{"compound": "tetragonal RbBa₄Sb₃O", "space_group": "I4/mcm", "method": "DFT-PBEsol", "volume [A^3/atom]": 36.2}
{"compound": "cubic gallium monophosphide", "method": "LAK", "enthalpy of formation [eV atom⁻¹]": -0.58, "measured": "formation enthalpy = -101 kJ/mol, or -0.523 eV/atom"}
{"compound": "rhombohedral manganous sulfide", "space_group": "R3̄m", "system": "+3% (101̄0) biaxial strain", "method": "DFT-PBEsol", "volume [A^3/atom]": 16.5, "measured": "unstrained MnS (F-43m): volume = 21.95 Å³/atom (diffraction)"}
{"compound": "Li2FeO3", "space_group": "Cmc21", "method": "DFT-PBEsol", "theoretical density [g/cm³]": 3.088, "mean NN distance [angstrom]": 1.810, "cell length a [angstrom]": 8.996, "lattice parameter b [angstrom]": 5.599, "unit cell dimension c [angstrom]": 5.027, "average distance from the Li site to its 4 nearest neighbors [angstrom]": 1.973}
{"compound": "hexagonal CdZn₂Te₃", "space_group": "P6₃mc", "method": "DFT-PBEsol", "theoretical density [g/cm³]": 5.790, "mean NN distance [angstrom]": 2.658, "cell length a [angstrom]": 4.369, "unit cell dimension c [angstrom]": 21.72, "average distance from the Te site to its 4 nearest neighbors [angstrom]": 2.691}
{"compound": "tetragonal Ba₃In₂O₆", "space_group": "I4/mmm", "system": "-0.8% (100) biaxial strain", "method": "DFT-PBEsol", "electron effective mass m* [mₑ]": 0.31}
{"compound": "AsSbSTe2", "space_group": "R3m", "method": "PET-OMat-S+D3(BJ) (machine-learned potential)", "G_VRH [GPa]": 21.49, "E_VRH [GPa]": 54.69, "elastic tensor component C11 [GPa]": 80.22, "elastic tensor component C12 [GPa]": 24.72, "elastic tensor component C13 [GPa]": 27.63, "elastic tensor component C33 [GPa]": 48.96}
{"compound": "rock-salt ZnO", "space_group": "Fm-3m", "system": "-1% biaxial strain in the (001) plane", "method": "DFT-PBEsol", "lowest zone-centre optic mode frequency (negative when imaginary) [cm⁻¹]": 187.2}
{"compound": "CsKAgBiBr6", "space_group": "F-43m", "method": "GLLB-SC", "electron effective mass m* [mₑ]": 0.29}
{"compound": "WHfS4", "space_group": "I-4", "method": "MACE-MPA-0 (machine-learned potential)", "incompressibility [GPa]": 20}
{"compound": "orthorhombic Mg₃Hf₂O₇", "space_group": "Cmc2₁", "method": "DFT-PBEsol", "theoretical density [g/cm³]": 6.724, "mean NN distance [angstrom]": 2.018, "cell length a [angstrom]": 18.48, "lattice parameter b [angstrom]": 5.325, "unit cell dimension c [angstrom]": 5.440, "average distance from the Hf site to its 6 nearest neighbors [angstrom]": 2.074}
{"compound": "hexagonal Zn₂PH", "space_group": "P6̄m2", "system": "under 4 GPa pressure", "method": "PET-MAD-S 1.6 (machine-learned potential)", "volume [A^3/atom]": 15.3}
{"compound": "trigonal HgZnS₂", "space_group": "P3m1", "system": "+0.5% (101̄0) biaxial strain", "method": "PBE+D3(BJ)", "remark": "without LO-TO splitting", "top zone-centre optical mode [cm⁻¹]": 326}
{"compound": "orthorhombic SnSi₃C₂Ge₂", "space_group": "Pmm2", "method": "DFT-PBE", "enthalpy of formation [eV atom⁻¹]": 0.39}
{"compound": "orthorhombic selenium(I) bromide", "space_group": "Aea2", "method": "rev-vdW-DF2", "remark": "doubtful", "lattice parameter b [angstrom]": 6.379, "unit cell dimension c [angstrom]": 4.725, "measured": "a = 14.069, b = 6.744, c = 5.309 Å (diffraction, on the paper's own axes)"}
{"compound": "Cs2SnI6", "space_group": "Fm-3m", "system": "-2% biaxial strain in the (001) plane", "method": "PET-MAD-S 1.6+D3(BJ) (machine-learned potential)", "E(ε) − E(0) [meV/atom]": 2.131, "mean in-plane stress (negative in compression) [GPa]": -0.438}